With EAM (force field), we obtain for PtFe₅Pd (Cm, No. 8) an elastic-constant Debye temperature T_D of 380.4 K.

Calculations on CrCaO₃(001) surface (Pnma, No. 62) (10.5 Å thin film) with PBEsol (remark: not the ground state) yield a vacuum work function of 4.58 eV.

With r2SCAN, we obtain for substitutional zirconium on the lutetium site in ScLuLa₂O₆ (P6̄m2, No. 187) (substituted fraction x = 1/4) an a-axis lattice constant of 3.785 Å, a unit-cell parameter c of 12.53 Å, a doped-site bond distance d_avg, averaged over the 5 nearest neighbours of 2.082 Å and a change in average atomic volume of -0.433 %.

Calculations on substitutional arsenic on the magnesium site (4-fold site) in Nb₆Mg₃O₁₁ (P3̄m1, No. 164) (substituted fraction x = 1/6) with PBEsol yield a substitution energy E_sub of 5.79 eV.

With HSE06, we obtain for a film, in (112̄0) orientation, of ZnIrLa (t ≈ 11 Å, outermost Ir atoms replaced with Ru) a vacuum work function of 3.22 eV.

Calculations on Mo₂Ta₂S₃Se₅ (P3m1, No. 156) with r2SCAN+SOC yield a mean density of states in a window of roughly ±0.4 eV centred on E_F of 0.350 states/eV per atom.

Calculations on a neutral vacancy on the oxygen sublattice in Zr₄CO (Pnc2, No. 30) (periodic cell with 24 atoms) with HSE06 yield a mean density of states in a window of roughly ±0.4 eV centred on E_F of 0.531 states/eV per atom.

With mBEEF, we obtain for Ca substituting for Ba (site 2 of 2) in Ba3Sc2BiO9 (P-3m1) (1 in 6) (remark: doubtful: it includes the strain energy of another functional's geometry) a substitution energy E_sub of 0.54 eV.

Calculations on substitutional antimony on the silicon site (site 1 of 2) in Ti₂NbSi₂C₅ (P3m1, No. 156) (substituted fraction x = 1/8) with PBEsol yield a substitution energy E_sub of 2.71 eV.

Calculations on Pt₂FeTi (I4/mmm, No. 139) with PBEsol (remark: without LO-TO splitting) yield a highest phonon wavenumber at q = 0 (without LO–TO splitting) of 254 1/cm.

Calculations on substitutional gallium on the tin site (site 2 of 2) in ordered Sn₀.₆Ge₀.₄Se₂ (P3̄m1, No. 164) (substituted fraction x = 1/9) with HSE06 yield a mean density of states in a window of roughly ±0.4 eV centred on E_F of 0.262 states/eV per atom.

Calculations on Al₄Ni₃Rh(110) surface (P4/mmm, No. 123) (4.1 Å thin film) with r2SCAN yield a specific surface energy of 1.89 J/m2.

With PBEsol, we obtain for a (11-20) film of KYbS2 (about 8 Å thick, with Rb for the outermost K) a mean distance to the closest neighbouring atom of 2.743 Å, a thickness between the outermost atoms of 6.667 Å and a shortest interatomic distance between a substituted site and the remainder of the film of 3.331 Å.

Calculations on AlTaZrC (P6₃mc, No. 186) with HSE12s yield an elastic stiffness coefficient c33 of 288.4 GPa, an elastic stiffness coefficient c44 of 138.5 GPa and a Poisson's ratio (Voigt–Reuss–Hill average) of 0.206.

Calculations on Au₃Y₂Ca₂(0001) surface (R3̄m, No. 166) (16.3 Å thin film) with r2SCAN yield a calculated bandgap of 0.00 eV.

With HSE06, we obtain for the (001) surface of SrSeO4 (I41/a) (9.1 Å film) an electron affinity (EA) of 2.65 eV.

Calculations on Au₃BaSi (R3m, No. 160) with PBEsol yield an E_form of -0.56 eV atom⁻¹.

With LDA, we obtain for GaNi₂Pt(100) surface (I4̄m2, No. 119) (3.7 Å thin film) (remark: doubtful: it includes the strain energy of another functional's geometry) a specific surface energy of 2.28 J/m2.

With HISS, we obtain for NiC₂N₂S₂ (C2/m, No. 12) a calculated widest DOS gap near the Fermi level E_F of 3.577 eV, a calculated HOMO-LUMO gap of 3.577 eV and a largest single-site spin moment (m_max) of 1.642 μB. As measured, NiC2N2S2 (C2/m) has a band gap of 2.5 eV (powder, diffuse reflectance) and an ordered moment of 1.75 μB (for Ni, at 1.5 K, by neutron diffraction, on a powder).

Calculations on Zr₃S(110) surface (I4̄, No. 82) (15.2 Å thin film) with r2SCAN+SOC yield a mean density of states in a window of roughly ±0.2 eV centred on E_F of 0.828 states/eV per atom.

With PBEsol+D3(BJ), we obtain for PbMg₂S₃(112̄0) surface (P3̄m1, No. 164) (9.5 Å thin film) a calculated bandgap of 0.78 eV.

Calculations on Cu₃Ag(112̄0) surface (R3̄m, No. 166) (5.3 Å thin film) with BEEF-vdW yield a vacuum work function of 4.54 eV.

Calculations on the (100) surface of Ta8Pd (I4/mmm) (14.4 Å film) with HISS yield a vacuum work function of 3.83 eV.

Calculations on Y2NiGe6 (Amm2) with optPBE-vdW yield a mean density of states in a window of roughly ±0.2 eV centred on E_F of 0.269 states/eV per atom.